Computed values

Crystal & Space group & Case & Theory & Remark & Result & measured \\
\hline
magnesium wolframate & C2/m & - & r²SCANh & - & calculated E_g^dir 5.75 eV; bandgap calculated with spin–orbit coupling (SOC) 5.69 eV; D_calc 5.64 g/cm3; energy relative to competing phases 46 meV/atom & MgWO4 (P2/c): optical gap 4.17 eV (at an unstated temperature, by ultraviolet–visible spectroscopy, on a sample made by solid-state reaction), density 6.89 g/cm³; MgWO4 (wolframite, monoclinic, P2/c): band gap 4.06 eV \\
Ag2CuAsS4 & I-42m & temperature: 300 & HSE06 & - & BTE-predicted c-direction phonon thermal conductivity κ_ph at room temperature in HSE06 0.70 W/(m K) & - \\
ScGa(BO3)2 & R-3 & - & r2SCAN & - & net spin moment 0.0 μB per atom & - \\
Th4GeTeSe2 & P4/mmm & - & r²SCAN+rVV10, for the best-conducting or the mean polarisation & above a zero of ε1 at 2.11 eV that is too damped to count & lowest plasmon excitation energy (polarization-averaged or polarized along the best-conducting direction) 13.10 eV & - \\
Zn10Ni3O16 & Pmn21 & - & r²SCAN+U & - & energy relative to competing phases 93 meV/atom & - \\
perovskite manganese metatitanate (001) & - & - & r²SCAN+U & - & surface formation energy 1.2 J/m² & - \\
MnP-type cobalt monoarsenide & - & - & r2SCAN & - & direction-averaged CLTE at room temperature (full QHA with r2SCAN) 13.0 ppm/K; proportion of the positive part of the thermal expansion coefficient α at room temperature cancelled by phonons with Grüneisen parameter γ < 0, from the r2SCAN functional 0.00 %; r2SCAN mismatch in average coefficient of linear thermal expansion at room temperature against a target of 21 × 10⁻⁶/K 8.9 ppm/K & - \\
Ti3SnO8 & Immm & - & a calculation of effective masses (r²SCAN on HSE06's structure, without spin-orbit coupling) & - & m*_DOS,e 1.42 m0; valence-band DOS effective mass 2.01 m0; mean hole effective mass m_h* 1.94 m0; smallest splitting between the lowest and next conduction bands near the conduction band minimum 0.14 eV; lightest principal electron mass 0.73 m0; maximum directional electron effective mass 5.73 m0 & - \\
Ni2Al3Ge (110) & Pn-3m & without spin polarization & r2SCAN & - & surface formation energy 1.6 J/m² & - \\
sodium nickel dioxide & Pmmn & - & r²SCAN+U & - & ΔE_f -1.3 eV/atom & - \\
CaBi2O4 & P1 & - & r2SCAN & - & net spin moment 0.0 μB per atom & - \\
CsPuO4 & P21/c & - & HSE06 & - & calculated E_g^dir 3.24 eV; bandgap calculated with spin–orbit coupling (SOC) 2.40 eV & - \\
Ta3GaC & Cmcm & - & r2SCAN & - & D_calc 14.23 g/cm3; energy relative to competing phases 4 meV/atom; atomization energy per atom 7.42 eV/atom; electronic density of states at the Fermi level N(E_F) 0.38 per eV per atom & - \\
NaZrSe2 & I41/amd & - & r²SCAN, from the optical spectrum & - & Drude plasma frequency 3.37 eV & - \\
CuSbTe2 & P3m1 & (11-20) surface & r2SCAN & - & surface formation energy 0.2 J/m² & - \\
Ti2Pt9Sn & P-3m1 & - & linear response in r²SCAN & - & EPC constant λ calculated with r2SCAN 0.15 & - \\
LiAgCu2O4 & C2/m & - & r²SCAN+U & - & cell volume per atom 11 Å³/atom & - \\
Ta4Ge3As5 & P-42m & - & PBEsol & - & bulk modulus 158 GPa & - \\
TbRe2 & P63/mmc & - & r2SCAN & - & intermediate principal plasma energy normalized to the largest 0.90; flat-surface absorptance averaged over the solar spectrum 36 %; visible light transmittance of a film 10 nm thick 17 %; −ε′/ε″ (800 nm) 0.15; reflectivity at 800 nm 66 %; polarization-dependent reflectance difference (800 nm) 10 points & - \\
BeCo2N2 & Pm & - & r2SCAN & - & net spin moment 0.0 μB per atom & - \\
B2 osmium monosilicide & - & - & r2SCAN & - & calculated bandgap energy 0.0 eV & OsSi (P213): band gap 0.34 eV (direct) \\
Bi3IrO7 (011) & Cmcm & - & r2SCAN & - & surface formation energy 0.7 J/m² & - \\
ScZr3Te4 & P-3m1 & - & r²SCAN+rVV10 & - & bulk modulus 93 GPa & - \\
goethite (iron(III) oxyhydroxide) & - & (100) facet & r²SCAN+rVV10 & - & surface formation energy 0.8 J/m² & FeO(OH) (lepidocrocite (γ), Cmcm): mean surface energy 0.62 J/m² (surface enthalpy, unhydrated surface) \\